Computed values

Crystal  Symmetry  Case  Method  Remark  Atomic volume [A^3/atom]  experiment
Li2TaAsO6  R3  (0001) biaxial strain, ε = +1.2%  PET-OMat-S (machine-learned potential)  -  10  -
LaLuSc2O6  I-42m  -  SevenNet-l3i5 (machine-learned potential)  -  13  -
Mg3CdHg4O8  Pm  -  MACE-MPA-0 (machine-learned potential)  -  16  -
PdAuAgIn  F-43m  (111) biaxial strain, ε = -0.75%  DFT (LDA)  -  16  -
WO3  Pm-3m  -  rev-vdW-DF2  -  14  WO3 (P21/c): volume = 13.24 Å³/atom (diffraction)
NbMoCN  R3m  -2% biaxial strain in the (0001) plane  PET-OMat-S (machine-learned potential)  -  11  -
ZrNbMo2  P2/m  -  DFT-PBEsol  -  17  -
MnGeO3 ilmenite  -  +1% axial strain in the [0001] direction  PET-OMat-S (machine-learned potential)  -  11  unstrained MnGeO3 (Pbca): volume = 12.20 Å³/atom (diffraction)
InAl2N3  P-3m1  -  PBE+D3(BJ)  -  12  -
MnFeTi4O8  F-43m  (001) biaxial strain, ε = -1%  SevenNet-0 (machine-learned potential)  -  11  -
TaRuN2  P3m1  at p = 10 GPa  DFT-r2SCAN  -  10  -
ordered Hf0.5Ti0.5O2  C2/m  -  DFT-PBEsol  -  13  -
tetragonal TiRh  -  -  DFT-PBE  -  15  volume = 14.60 Å³/atom (diffraction)
inverse trirutile Mn2TeO6  P42/mnm  -3% axial strain in the [110] direction  DFT-PBEsol  -  10  -
Nb3Mo3CoAg  R3  -  MACE-MPA-0 (machine-learned potential)  -  16  -
IrHf2NbO8  Cmm2  -  PET-OMat-S (machine-learned potential)  -  12  -
Pb3SnZr2O9  Cmmm  at p = 12 GPa  DFT-PBEsol  -  13  -
HfTi2  C2/m  -  DFT-PBE  -  19  -
NaBa3N  P63/mmc  -3% biaxial strain in the (10-10) plane  DFT (LDA)  -  36  -
Sc5AlN6  P2/m  -  PET-MAD-S 1.6 (machine-learned potential)  -  11  -
ordered Mg0.2Cd0.8Se0.4Te0.6  I-4m2  -  DFT-PBEsol  -  31  -
Fe4Co3  R3  at p = 5 GPa  MEAM (force field)  -  11  -
Cs2HfBr3I3  R3m  -  SevenNet-l3i5 (machine-learned potential)  -  44  -
ordered GaTe0.25Se0.75  P3m1  -  PBE+D3  -  27  -
antiperovskite Cr3GaN  Pm-3m  -  DFT (LDA)  -  11  -
ordered Si0.25Ge0.75O2  Immm  -  DFT-PBE  -  9  -
Hf3Co4Ni2Si6  F222  -0.5% biaxial strain in the (001) plane  SevenNet-0 (machine-learned potential)  -  13  -
face-centered cubic Au  -  -  DFT-PBEsol  -  17  volume = 16.88 Å³/atom (293 K, diffraction)
MgAg2Cd  Fm-3m  -  PET-OMat-S (machine-learned potential)  -  19  volume = 18.29 Å³/atom (diffraction)
W2Mo2Se7Te  P3m1  -  GFN1-xTB (tight binding)  -  19  -
ordered Ta0.5Nb0.5WS4  P1  -  PBE+D3(BJ)  doubtful: it relaxed to a cell whose proportions differ from the given one's by over 8%  18  -
NbMoS3  P21/m  -  DFT-PBE  -  17  -